{"formula": "rhombohedral SnPbSeTe", "sg": "R3m, rhombohedral", "xc": "LDA", "remark": "doubtful: it includes the strain energy of another functional's geometry", "energy of formation [eV per atom]": -0.36}
{"formula": "CsYbBr3", "sg": "Pm-3m", "xc": "PBEsol", "remark": "doubtful: two programs disagree under PBEsol", "energy of formation [eV per atom]": -2.18}
{"formula": "monoclinic palladium nickel silicide Pd₅NiSi₆", "sg": "C2/m, monoclinic", "xc": "PBEsol", "energy of formation [eV per atom]": -0.34}
{"formula": "orthorhombic gold silicide AuSi₄", "sg": "Ccce, orthorhombic", "xc": "r²SCAN", "energy of formation [eV per atom]": 0.39}
{"formula": "CdBe2HgSe4", "sg": "I-42m", "xc": "HSE06", "energy of formation [eV per atom]": -0.65}
{"formula": "cubic CoPSe", "sg": "P2₁3, cubic", "xc": "HSE06", "energy of formation [eV per atom]": -0.47}
{"formula": "FeRhO4", "sg": "I41md", "xc": "PBEsol", "energy of formation [eV per atom]": -1.10}
{"formula": "trigonal In₅AlP₃Sb₃", "sg": "P3m1, trigonal", "xc": "PBEsol", "energy of formation [eV per atom]": -0.11}
{"formula": "monoclinic zirconium platinum selenide ZrPtSe₄", "sg": "P2/m, monoclinic", "xc": "r²SCAN+D3(BJ)", "energy of formation [eV per atom]": -0.91}
{"formula": "cubic Fe-Co-Ga compound FeCo₂Ga", "sg": "Fm3̄m, cubic", "observed": "formation enthalpy -103.2 kJ/mol (powder, 298 K, high-temperature direct synthesis calorimetry)", "xc": "r²SCAN", "energy of formation [eV per atom]": -0.27}
{"formula": "tetragonal Ti-Rh-Co compound TiRhCo₂", "sg": "P4/mmm, tetragonal", "xc": "r²SCAN", "remark": "doubtful: a missing or small moment may come from starting with too little spin, or none", "energy of formation [eV per atom]": -0.27}
{"formula": "cubic Cr-Hf-Pd compound CrHf₂Pd", "sg": "Fm3̄m, cubic", "xc": "HSE06", "remark": "doubtful: it includes the strain energy of another functional's geometry", "energy of formation [eV per atom]": -0.03}
{"formula": "tetragonal CdCrSi₄O₁₀", "sg": "P4/ncc, tetragonal", "xc": "r²SCAN", "energy of formation [eV per atom]": -2.66}
{"formula": "monoclinic Sn₂ZnO₂Cl₂", "sg": "C2/m, monoclinic", "xc": "SevenNet-l3i5 (machine-learned potential)", "energy of formation [eV per atom]": -1.25}
{"formula": "trigonal sodium lithium hafnium fluoride NaLiHfF₆", "sg": "P312, trigonal", "xc": "r²SCAN", "energy of formation [eV per atom]": -3.73}
{"formula": "Li3CuF6", "sg": "R3", "xc": "SevenNet-0 (machine-learned potential)", "energy of formation [eV per atom]": -2.31}
{"formula": "tetragonal Sc₂Cu₂GeSiSb₂", "sg": "P4̄m2, tetragonal", "xc": "HSE06", "energy of formation [eV per atom]": -0.47}
{"formula": "tetragonal strontium titanium platinum oxide Sr₂TiPtO₆", "sg": "I4/m, tetragonal", "xc": "WC", "energy of formation [eV per atom]": -2.57}
{"formula": "tetragonal Al-Pt-Co compound Al₅PtCo₂", "sg": "I4/mmm, tetragonal", "xc": "PBEsol", "energy of formation [eV per atom]": -0.55}
{"formula": "TiHgS2", "sg": "R-3m", "xc": "RPA@r²SCAN", "energy of formation [eV per atom]": -1.12}
{"formula": "RuNb3C2N2", "sg": "P3m1", "xc": "r²SCAN", "energy of formation [eV per atom]": -0.48}
{"formula": "rhombohedral Nb-Cr-Fe compound Nb₂Cr₃Fe", "sg": "R3̄m, rhombohedral", "xc": "optPBE-vdW", "remark": "doubtful: it includes the strain energy of another functional's geometry", "energy of formation [eV per atom]": -0.03}
{"formula": "Ti5PbSi2", "sg": "I4/mcm", "xc": "rMS-RPBEl", "remark": "doubtful: it includes the strain energy of another functional's geometry", "energy of formation [eV per atom]": -0.52}
{"formula": "Fe2Ga2O5", "sg": "P-3m1", "xc": "HSE06", "remark": "doubtful: it includes the strain energy of another functional's geometry", "energy of formation [eV per atom]": -1.70}
{"formula": "orthorhombic scandium gallium aluminum nitride Sc₃Ga₂Al₃N₈", "sg": "Cmm2, orthorhombic", "xc": "PBEsol", "energy of formation [eV per atom]": -1.30}
{"formula": "MgIrLi2", "sg": "I4/mmm", "xc": "SG4", "energy of formation [eV per atom]": 0.00}
{"formula": "rhombohedral CdZnSeTe", "sg": "R3m, rhombohedral", "xc": "PET-MAD-S 1.6 (machine-learned potential)", "energy of formation [eV per atom]": -0.62}
{"formula": "hexagonal Y-Rh-Pt-In compound Y₃Rh₂PtIn₃", "sg": "P6̄2m, hexagonal", "xc": "PET-OMat-S (machine-learned potential)", "energy of formation [eV per atom]": -0.82}
{"formula": "orthorhombic Sn₃GeO₈", "sg": "C222, orthorhombic", "xc": "HSE06", "energy of formation [eV per atom]": -1.59}
{"formula": "tetragonal Mo-Cr compound MoCr₈", "sg": "I4/mmm, tetragonal", "xc": "PET-OMat-S (machine-learned potential)", "energy of formation [eV per atom]": 0.04}
{"formula": "monoclinic Sn₆Ge₇Pb₃", "sg": "Pm, monoclinic", "xc": "r²SCAN", "energy of formation [eV per atom]": 0.16}
{"formula": "rhombohedral In₇GaP₅Sb₃", "sg": "R3m, rhombohedral", "xc": "PET-MAD-S 1.6 (machine-learned potential)", "energy of formation [eV per atom]": -0.29}